monoclinic Bi2Te3 (space group C2/m, #12); DFT-HSE06; computed least direct gap: 0.74 eV; vs expt.: Bi2Te3 (R-3m): smallest direct gap 0.18 eV
perovskite Sc3AlN; r2SCAN, quasi-harmonic to first order; mean linear thermal expansion at 300 K by r2SCAN: 7.9 10⁻⁶/K; mean linear thermal expansion from 300 to 1000 K by r2SCAN: 9.1 10⁻⁶/K; mean Grüneisen parameter at 300 K by r2SCAN: 1.29; thermal pressure coefficient at 300 K by r2SCAN: 2.69 MPa/K
tetragonal W2TcAlSi5 (space group I4mm, #107); DFT-r2SCAN; formation energy: -0.4 eV/atom
triclinic Rb3(CN)(N3)Br (space group P1, #1); DFT-r2SCAN; formation energy: -0.6 eV/atom
monoclinic BaSb2O4 (space group C2/m, #12); DFT-HSE06; computed band gap: 4.2 eV
SeIBr2 (space group Imm2); r2SCAN+rVV10, for the best-conducting or the mean polarisation; energy of the lowest plasmon for the best-conducting or the mean polarisation: 4.09 eV
trigonal KNa2(IO3)3 (space group P3c1, #158); DFT-r2SCAN; density: 4.07 g/cm³; energy above competing phases: 26 meV/atom; cohesive energy: 3.10 eV/atom
orthorhombic BiInMoO6 (space group Pca21, #29); DFT-HSE06; computed band gap: 3.1 eV
Tl2SnF6 (space group P-3m1); DFT-HSE06; computed band gap: 5.5 eV
rhombohedral CaSiF6 (space group R-3, #148); DFT-r2SCAN (remark: without LO-TO splitting); highest zone-center phonon frequency: 714 cm-1
monoclinic Sr(IO3)2·H2O (space group C2/c, #15); DFT-HSE06; computed band gap: 5.1 eV
rhombohedral Li3In3W2O12 (space group R3, #146); DFT-r2SCAN; electronic permittivity: 4.54; lowest optical vibration at Γ: 96 cm⁻¹; highest vibration at Γ, with the longitudinal shift: 884 cm⁻¹
orthorhombic Ga2Al5Ge3Sb6 (space group Imm2, #44); DFT-r2SCAN; volume: 28 Å³/atom
hexagonal NbAu2 (space group P6/mmm, #191), element: Au; r2SCAN, harmonic; lowest optical phonon at Γ (negative if imaginary) by r2SCAN: 58 cm⁻¹; highest phonon at Γ without the LO shift by r2SCAN: 171 cm⁻¹; lowest phonon among the waves that double the cell (negative if imaginary) by r2SCAN: 37 cm⁻¹; most imaginary phonon (negative, or 0 if there is none) by r2SCAN: 0 cm⁻¹; top of the phonon spectrum by r2SCAN: 189 cm⁻¹; mean phonon frequency by r2SCAN: 127 cm⁻¹
orthorhombic Ca2CdAs2 (space group Cmc21, #36); a calculation of effective masses (r2SCAN on HSE06's structure, without spin-orbit coupling); hole mass in the lightest direction: 0.24 mₑ; hole mass in the heaviest direction: 1.32 mₑ; holes' distance to the next band at their edge: 0.10 eV; electrons' least distance to the next band, among the states near their edge: 0.35 eV; holes' least distance to the next band, among the states near their edge: 0.04 eV; mean mass of the heavier carrier in r2SCAN: 0.49 mₑ
monoclinic RbKI3 (space group Cm, #8); r2SCAN+rVV10; net magnetic moment: 0.0 μB/atom
NbW2Al (space group P42/mmc), wavelength: 633, thickness: 10; PBEsol, for the best-conducting or the mean polarisation; energy of the lowest plasmon for the best-conducting or the mean polarisation: 20.70 eV
rhombohedral BaMg2IrH8 (space group R-3m, #166); r2SCAN+rVV10, for the best-conducting or the mean polarisation; photon energy at which transitions between bands give an ε2 of 1 for the best-conducting or the mean polarisation: 0.44 eV; energy of the lowest plasmon for the best-conducting or the mean polarisation: 2.05 eV
orthorhombic In2S3 (space group Pbcn, #60); a learned potential, quasi-harmonic to first order, on a structure that the potential relaxed and DFT didn't; mean linear thermal expansion at 300 K by a learned potential: 9.2 10⁻⁶/K; mean linear thermal expansion from 300 to 1000 K by a learned potential: 9.9 10⁻⁶/K; mean Grüneisen parameter at 300 K by a learned potential: 1.41; thermal pressure coefficient at 300 K by a learned potential: 2.55 MPa/K; thermal expansion along a at 300 K by a learned potential: 17.7 10⁻⁶/K; thermal expansion along b at 300 K by a learned potential: 4.1 10⁻⁶/K; vs expt.: In2S3 (tetragonal beta, ordered-vacancy defect spinel, I41/amd): linear thermal expansion coefficient 11.7 10⁻⁶/K (in the basal plane, 309 to 704 K, temperature-dependent synchrotron powder XRD)
monoclinic CaFeAgAs2 (space group P21/c, #14); DFT-HSE06; volume: 22 Å³/atom
tetragonal ThSbSe (space group P4/nmm, #129); r2SCAN+rVV10; density: 9.02 g/cm³; energy above competing phases: 17 meV/atom; cohesive energy: 5.42 eV/atom; states at Fermi level: 0.43 per eV per atom
trigonal TiRe2 (space group P-3m1, #164); DFT-r2SCAN; root-mean-square Fermi velocity: 6.64 10⁵ m/s
NaSbTe2 (space group R-3m); DFT-r2SCAN; static dielectric constant: 75
Zn2PoO3Cl2 (space group Pnma); r2SCAN+rVV10; formation energy: -1.3 eV/atom
cubic NaHg (space group I213, #199); DFT-r2SCAN; volume: 25 Å³/atom; vs expt.: NaHg (Cmcm): volume 25.26 Å³/atom (diffraction)
Ca2Ru2Si (space group Immm); DFT-r2SCAN; mean ε2 of the transitions between bands from 800 to 2500 nm: 31.7; mean absorption of a small sphere in water from 700 to 1350 nm: 4.3 μm² per μm³; mean absorption of a small sphere in water from 400 to 700 nm: 16.7 μm² per μm³
tetragonal PtCu (space group P4/mmm, #123); DFT-PBEsol; phonon-limited resistivity at 300 K along the best direction: 6.74 μΩ cm; ratio of the highest to the lowest resistivity by direction: 1.00; phonon-limited resistivity at 77 K by Ziman's formula: 1.31 μΩ cm; rise of the phonon-limited resistivity with temperature at 300 K: 0.35 % per K; Drude lifetime of the electrons at 300 K: 15.8 fs; plasma energy in PBEsol: 6.77 eV
monoclinic ScCuP2 (space group P21/m, #11); DFT-r2SCAN; formation energy: -0.9 eV/atom
rhombohedral Ag3SI (space group R3, #146); r2SCAN+rVV10; mean electron effective mass: 0.21 m_e
orthorhombic Li2MoO4 (space group Pmn21, #31); DFT-r2SCAN; electronic permittivity by r2SCAN: 2.83
tetragonal LiLaSbAs (space group P4/nmm, #129); r2SCAN+rVV10; formation energy: -1.2 eV/atom
KAlTe2 (space group I-42d); PBEsol, harmonic; lowest optical phonon at Γ (negative if imaginary) by PBEsol: 33 cm⁻¹; highest phonon at Γ without the LO shift by PBEsol: 332 cm⁻¹; lowest phonon among the waves that double the cell (negative if imaginary) by PBEsol: -24 cm⁻¹; most imaginary phonon (negative, or 0 if there is none) by PBEsol: -24 cm⁻¹; top of the phonon spectrum by PBEsol: 354 cm⁻¹